Calculated properties

We ran Stillinger-Weber (force field) on a (110) slab of tiemannite (HgSe) (t$_{film}$ = 15.5 Å) and found that its γ$_{surf}$ is 0.53 J/m2.
We ran PBEsol on a (001)-oriented slab of Mn$_2$Fe$_3$ (~13 Å thick ({310} of the parent cubic lattice)) and found that its DOS within ~0.2 eV of E$_F$ is 1.143 states/eV per atom, its spin polarisation in the vicinity of the Fermi level is 34.34 % and its max. atomic spin moment m$_s$ is 3.281 μB.
When the (100) surface of Sr2ZrSnO6 [I4/m] (11.6 Å film) is calculated with PBE, the ionization potential (IP) is 5.95 eV.
We ran PBE on the (110) Heusler Ni$_2$MgSn surface (t$_{film}$ = 6.5 Å) and found that its workfunction is 4.34 eV.
Measurements on RbZn4As3 (P4/mmm) find a band gap of 0.58 eV (polycrystal, Arrhenius fit of intrinsic resistivity above 595 K). We ran rSCAN on RbZn$_4$As$_3$ [P4/mmm] and found that its calculated widest DOS gap near the Fermi level E$_F$ is 0.251 eV and its calculated gap between the highest occupied and lowest unoccupied levels is 0.251 eV.
When the (010) TiNbSiGe surface [Cm] (t$_{film}$ = 7.2 Å) is calculated with WC, the workfunction is 4.24 eV.
We ran LDA on a neutral In vacancy in L12 La3In [Pm-3m] (32-atom cell, In-rich) (remark: doubtful: it includes the strain energy of another functional's geometry) and found that its defect formation enthalpy ΔH$_f$ is 2.95 eV.
We ran PBEsol on VO$_2$(R) and found that its DOS within ~0.2 eV of E$_F$ is 0.498 states/eV per atom, its spin polarisation in the vicinity of the Fermi level is 86.75 % and its max. atomic spin moment m$_s$ is 1.001 μB.
In the lab, bulk Mo0.5W0.5S2 (alloy, P63/mmc) shows a smallest direct gap of 1.86 eV (300 K, A exciton transition energy, exciton binding not added). When a sheet of WMoS4 [Pmmn] (2 layers) is calculated with HSE06@PBE, the calculated smallest direct gap is 2.199 eV.
We ran PBE on the (010) surface of YSc3InN5 [Imm2] (4.6 Å film) (remark: doubtful: it includes the strain energy of another functional's geometry) and found that its γ$_{surf}$ is 0.85 J/m2.
We ran MACE-MPA-0 (machine-learned potential) on neutral Se on the W site (site 2 of 2) in NbW$_2$MoSe$_8$ [Pmm2] (24-atom supercell, referenced to the pure elements) (remark: doubtful: it includes the strain energy of another functional's geometry) and found that its defect formation enthalpy ΔH$_f$ is 3.81 eV.
When the (11-20) surface of Sn2GeSi [R3m] (4.2 Å film, hydrogen-capped) is calculated with PBEsol, the surface energy referenced to the bulk and molecular H$_2$ is 0.210 J/m2.
We ran PBEsol on the (11-20) ordered AlSb$_{0.5}$P$_{0.5}$ surface [R3m] (t$_{film}$ = 8.2 Å) and found that its calculated bandgap is 0.85 eV.
When a nanosheet of ordered BiSbSe$_{1.5}$Te$_{1.5}$ [C2/m] (1-layer-thick film) is calculated with PBE+D3, the E$_{form}$ is -0.19 eV atom⁻¹.
When a Sb dopant on a Ge site in beta-Ge$_3$N$_4$ [P6$_3$/m] (sublattice concentration 1/12) is calculated with PBEsol, the calculated gap between the highest occupied and lowest unoccupied levels is 0.000 eV.
We ran PBEsol+D3(BJ) on the (010) Cd$_3$SeTe$_2$ surface [Imm2] (t$_{film}$ = 13.5 Å) and found that its calculated bandgap is 1.07 eV.
We ran PBE0 on a neutral Cd vacancy (next to 3 As, 3 Cd and 1 P) in MgCd2PAs [P3m1] (30-atom cell) (remark: doubtful) and found that its total spin magnetic moment of the cell is 0.500 μB and its max. atomic spin moment m$_s$ is 0.075 μB.
In the lab, FeSbS (P21/c) shows a volume of 16.63 Å³/atom (diffraction). When arsenopyrite-type FeSbS is calculated with PBEsol, the V/N is 16.0 Å³/atom.
We ran PBEsol on the (010) surface of In2Ga [Fmmm] (7.2 Å film) and found that its workfunction is 4.09 eV.
When the (001) InScAl$_2$O$_6$ surface [P2$_1$/c] (t$_{film}$ = 10.3 Å) is calculated with PBE, the calculated smallest direct gap is 1.782 eV.
When the (001) Ru$_2$Al$_3$ surface [I4/mmm] (t$_{film}$ = 21.4 Å) is calculated with PBE (remark: doubtful: it includes the strain energy of another functional's geometry), the γ$_{surf}$ is 1.33 J/m2.
When the (11-20) ordered Ga$_{0.5}$Al$_{0.5}$P surface [P3m1] (t$_{film}$ = 5.8 Å) is calculated with HSE06@PBE, the ionization potential (IP) is 6.18 eV.
We ran PBE on ScVAl$_2$ [Pmmm] (remark: doubtful: it includes the strain energy of another functional's geometry) and found that its E$_{form}$ is -0.26 eV atom⁻¹.
In the lab, TiFe (Pm-3m) shows a formation enthalpy of -45 kJ/mol (298 K, solution calorimetry in liquid Al). We ran r2SCAN+rVV10 on TiFe [Pm-3m] (remark: doubtful: it includes the strain energy of another functional's geometry) and found that its E$_{form}$ is -0.25 eV atom⁻¹.
We ran PBE+D3(BJ) on a N dopant on a S site in Ag$_2$S [Cmcm] (-2.4% biaxial strain in the (001) plane, 1/8 doping) (remark: doubtful: it includes the strain energy of another functional's geometry) and found that its substitution energy is 2.71 eV.
When ordered Al$_{0.5}$Ga$_{0.5}$P$_{0.75}$As$_{0.25}$ [Cm] is calculated with r²SCAN, the static dielectric constant κ is 10.7.
When the (111) Ru surface [Fm-3m] (t$_{film}$ = 6.5 Å) is calculated with optB88-vdW, the DOS within ~0.2 eV of E$_F$ is 0.961 states/eV per atom.
We ran PW91 on a Sb dopant on a Ta site in ordered Ta$_{0.5}$Nb$_{0.5}$N [Pmm2] (biaxial ε$_∥$ = -1% in (010) ∥ {11-20}_hex of the parent lattice, 25% Sb-doped) and found that its DOS within ~0.4 eV of E$_F$ is 0.131 states/eV per atom.
We ran PET-OMAD-S (machine-learned potential) on the (110) surface of ScZrGa2 [Pmmm] (7.2 Å film) and found that its γ$_{surf}$ is 1.40 J/m2.
We ran PBE on ordered AlSb$_{0.4}$P$_{0.2}$As$_{0.4}$ [Cm] and found that its electron effective mass m* is 0.34 m0.
When a neutral C interstitial in Ti$_3$CN$_2$ [P-3m1] (24-atom supercell) is calculated with PBE, the DOS within ~0.4 eV of E$_F$ is 0.364 states/eV per atom.
We ran PET-OMAD-S (machine-learned potential) on GaAlSb2 [Cm] and found that its V/N is 28.8 Å³/atom.